## Mg2CdZnO4 in P4mm, no. 99
MACE-MPA-0 (machine-learned potential) results
volume: 11.1 Å³/atom

## InGaSe2 in P-3m1, no. 164
PET-OMat-S+D3(BJ) (machine-learned potential) results
volume: 27.0 Å³/atom

## NbSeSBr2 in C2/m, no. 12
PBE+D3(BJ) results
volume: 24.2 Å³/atom

## Ge3Si5 in Pm, no. 6
GFN1-xTB (tight binding) results
volume: 22.9 Å³/atom

## Na2Ag2STe in P4mm, no. 99
GGA-PBEsol results
volume: 22.0 Å³/atom

## Sr2CuO3 in Immm, no. 71
GGA-PBE results
volume: 14.9 Å³/atom
expt.: volume = 14.54 Å³/atom (diffraction)

## HfZrSiGeO8 in I-4m2
GGA-PBE results
volume: 11.6 Å³/atom

## cubic perovskite BaRuO3 in Pm-3m
GGA-PBE results
volume: 13.2 Å³/atom
expt.: BaRuO3 (R-3m): volume = 13.78 Å³/atom (diffraction)

## YCu2Ge2 in I4/mmm, no. 139
GGA-PBEsol results
volume: 16.4 Å³/atom

## AlBAs2 in P-4m2
r²SCAN results
volume: 18.2 Å³/atom

## Y2C electride
PET-OMAD-S (machine-learned potential) results
volume: 22.2 Å³/atom
expt.: volume = 22.71 Å³/atom (diffraction)

## Co2AsI in P-6m2
MACE-MPA-0 (machine-learned potential) results
volume: 18.3 Å³/atom

## Ga2Al3As2P3 in Cm, no. 8
DFT-LDA results
volume: 21.0 Å³/atom

## rock-salt LaN
PET-OMat-S (machine-learned potential) results
volume: 18.7 Å³/atom
expt.: volume = 18.50 Å³/atom (diffraction)

## Y6GaBCPb in P4mm, no. 99
PET-OMAD-S (machine-learned potential) results
volume: 23.4 Å³/atom

## LaAsTe in Pnma, no. 62
PET-OMat-S+D3(BJ) (machine-learned potential) results
volume: 27.7 Å³/atom
expt.: volume = 28.05 Å³/atom (153 K, diffraction)

## SnGeS2Se2 in C2, no. 5
MACE-MPA-0 (machine-learned potential) results
volume: 29.0 Å³/atom

## AlSb in F-43m
GGA-PBEsol results
volume: 29.3 Å³/atom
expt.: volume = 28.86 Å³/atom (diffraction)

## gamma-TiAl in P4/mmm
GGA-PBEsol results
volume: 15.8 Å³/atom

## ZrSn3O8 in I-42m, no. 121
MACE-MPA-0+D3(BJ) (machine-learned potential) results
volume: 11.7 Å³/atom

## Al4PSbAs2 in I-4, no. 82
GFN1-xTB (tight binding) results
volume: 22.3 Å³/atom

## BaSr2Ti3O9 in P-3m1, no. 164
rigid-ion Morse (force field) results
volume: 12.3 Å³/atom

## Cd5SSe2Te2 in R3m, no. 160
GGA-PBE results
volume: 31.6 Å³/atom

## AgCuAl in P3m1, no. 156
PET-MAD-S 1.6 (machine-learned potential) results
volume: 14.8 Å³/atom